FePdB2 in Imma, spins ferromagnetic
functional: PBEsol
cell parameter a: 2.990 Å
cell parameter along the b axis: 3.161 Å
lattice parameter c: 15.08 Å
density: 8.569 g cm⁻³
average nearest-neighbor distance: 1.991 Å

RuAl2 in Fddd, +2.4% uniaxial strain along [010]
functional: HSE06
cell parameter a: 4.675 Å
cell parameter along the b axis: 8.157 Å
lattice parameter c: 8.712 Å
density: 6.199 g cm⁻³
average nearest-neighbor distance: 2.554 Å
shortest Ru nearest-neighbour distance: 2.554 Å
measured: RuAl2 (Fddd): a = 4.715 Å (on the paper's own axes); unstrained RuAl2 (Fddd): density 6.206 g/cm³ (X-ray)

La6UO12 in R-3, +0.5% biaxial strain in the (0001) plane
functional: r2SCAN
cell parameter a: 10.53 Å
lattice parameter c: 9.955 Å
density: 6.584 g cm⁻³
average nearest-neighbor distance: 2.268 Å
shortest La nearest-neighbour distance: 2.365 Å
longest La bond length in the first coordination shell: 2.811 Å
measured: unstrained La6UO12 (R-3): a = 10.468, c = 9.982 Å (diffraction)

Fe2B in I4/mcm, at 1.5 GPa
functional: PBEsol
cell parameter a: 4.979 Å
lattice parameter c: 4.148 Å
density: 7.914 g cm⁻³
average nearest-neighbor distance: 2.110 Å
shortest B nearest-neighbour distance: 2.074 Å
longest B bond length in the first coordination shell: 2.129 Å
measured: Fe2B (tetragonal, I4/mcm) at ambient pressure: a = 5.1 Å, density 7.3 g/cm³

Al₃Ti₃CN₅ in P3m1
functional: r2SCAN
cell parameter a: 2.946 Å
lattice parameter c: 14.49 Å
density: 4.674 g cm⁻³
average nearest-neighbor distance: 2.066 Å

HfCe₂O₆ in P3̄m1, -3% uniaxial strain along [0001]
functional: r2SCAN
cell parameter a: 3.809 Å
lattice parameter c: 8.842 Å
density: 8.292 g cm⁻³
average nearest-neighbor distance: 2.224 Å
shortest O nearest-neighbour distance: 2.078 Å
longest O bond length in the first coordination shell: 2.698 Å

C₁₈H₁₀Cl₂N₂O₄ in P2₁/c, at 6 GPa
functional: r2SCAN+D3(BJ)
cell parameter a: 11.81 Å
cell parameter along the b axis: 3.309 Å
lattice parameter c: 16.93 Å
density: 2.156 g cm⁻³
average nearest-neighbor distance: 1.198 Å
relative change in volume ΔV/V_0: -16.92 %

Cu₄Pt₃ in R3m, +2% biaxial strain in the (0001) plane
functional: r2SCAN
cell parameter a: 2.747 Å
lattice parameter c: 43.94 Å
density: 14.57 g cm⁻³
average nearest-neighbor distance: 2.569 Å
shortest Pt nearest-neighbour distance: 2.619 Å
longest Pt bond length in the first coordination shell: 2.878 Å

In8Al2P8BiSb in Pm, +2% biaxial strain in the (010) plane
functional: r2SCAN
cell parameter a: 7.456 Å
cell parameter along the b axis: 4.181 Å
lattice parameter c: 17.70 Å
density: 4.713 g cm⁻³
average nearest-neighbor distance: 2.550 Å

Co₃Ti₅ in P4/mmm
functional: r2SCAN
cell parameter a: 2.992 Å
lattice parameter c: 12.68 Å
density: 6.088 g cm⁻³
average nearest-neighbor distance: 2.591 Å
shortest Co nearest-neighbour distance: 2.581 Å
longest Co bond length in the first coordination shell: 2.992 Å

ZnSnBi2 in Pmmn, -2% uniaxial strain along [001]
functional: r2SCAN
cell parameter a: 3.462 Å
cell parameter along the b axis: 6.096 Å
lattice parameter c: 10.38 Å
density: 9.126 g cm⁻³
average nearest-neighbor distance: 2.982 Å
shortest Zn nearest-neighbour distance: 2.946 Å

Pt₃Rh₃IrFe₂ in Cm, +0.5% biaxial strain in the (010) plane
functional: PBEsol
remark: not the ground state
cell parameter a: 8.482 Å
cell parameter along the b axis: 3.800 Å
lattice parameter c: 8.076 Å
density: 16.07 g cm⁻³
average nearest-neighbor distance: 2.651 Å
shortest Rh nearest-neighbour distance: 2.634 Å

MgHf4N5 in I4/m, +1.5% uniaxial strain along [001]
functional: r2SCAN
cell parameter a: 7.074 Å
lattice parameter c: 4.537 Å
density: 11.82 g cm⁻³
average nearest-neighbor distance: 2.218 Å
shortest Mg nearest-neighbour distance: 2.216 Å
longest Mg bond length in the first coordination shell: 2.268 Å

Si₃GeC₄ in Cm, Cm order with 42% unlike pairs
functional: r2SCAN
cell parameter a: 21.12 Å
cell parameter along the b axis: 3.114 Å
lattice parameter c: 5.392 Å
density: 3.970 g cm⁻³
average nearest-neighbor distance: 1.893 Å
lattice angle β of the conventional cell: 104.8 deg

InGdS₂ in R3̄m
functional: PBEsol
cell parameter a: 3.962 Å
lattice parameter c: 22.08 Å
density: 5.579 g cm⁻³
average nearest-neighbor distance: 2.847 Å

Nb₂TaN₃ in Immm, at 1.5 GPa
functional: r2SCAN
cell parameter a: 3.107 Å
cell parameter along the b axis: 4.395 Å
lattice parameter c: 9.408 Å
density: 10.57 g cm⁻³
average nearest-neighbor distance: 2.171 Å
shortest N nearest-neighbour distance: 2.140 Å

Al₂B₃N₅ in I4̄m2
functional: r2SCAN
cell parameter a: 2.744 Å
lattice parameter c: 20.08 Å
density: 3.436 g cm⁻³
average nearest-neighbor distance: 1.683 Å

PtPdGe in P6₃mc, +2.4% biaxial strain in the (0001) plane
functional: r2SCAN
cell parameter a: 4.190 Å
lattice parameter c: 6.389 Å
density: 12.79 g cm⁻³
average nearest-neighbor distance: 2.537 Å
shortest Pt nearest-neighbour distance: 2.506 Å
longest Pt bond length in the first coordination shell: 2.921 Å

Rb2Ag2HfTe4 in C2/m
functional: r2SCAN
cell parameter a: 16.44 Å
cell parameter along the b axis: 4.367 Å
lattice parameter c: 8.601 Å
density: 6.170 g cm⁻³
average nearest-neighbor distance: 3.026 Å
lattice angle β of the conventional cell: 110.3 deg

Co3PtPd in R3m, spins ferromagnetic
functional: r2SCAN
cell parameter a: 2.645 Å
lattice parameter c: 31.65 Å
density: 12.42 g cm⁻³
average nearest-neighbor distance: 2.543 Å

Co4NiCu5 in Cm, -1.2% biaxial strain in the (100) plane
functional: PBEsol
cell parameter a: 9.264 Å
cell parameter along the b axis: 2.421 Å
lattice parameter c: 9.579 Å
density: 9.475 g cm⁻³
average nearest-neighbor distance: 2.406 Å
shortest Ni nearest-neighbour distance: 2.421 Å

Pd₂PtCo in I4̄m2
functional: PBEsol
cell parameter a: 3.804 Å
lattice parameter c: 7.637 Å
density: 14.03 g cm⁻³
average nearest-neighbor distance: 2.690 Å
shortest distance between platinum and a neighbouring atom: 2.690 Å

C52H32N6 in P-1
functional: HSE06+D3
cell parameter a: 8.500 Å
cell parameter along the b axis: 8.728 Å
lattice parameter c: 14.40 Å
density: 1.325 g cm⁻³
average nearest-neighbor distance: 1.162 Å
shortest C nearest-neighbour distance: 1.079 Å
measured: a = 8.654, b = 8.868, c = 14.316 Å (single crystal, 295 K, single-crystal X-ray diffraction, on the paper's own axes)

Co3Au3Sn2 in Pm, -1% uniaxial strain along [010]
functional: PBEsol
cell parameter a: 5.385 Å
cell parameter along the b axis: 4.214 Å
lattice parameter c: 5.493 Å
density: 13.39 g cm⁻³
average nearest-neighbor distance: 2.601 Å
shortest Co nearest-neighbour distance: 2.544 Å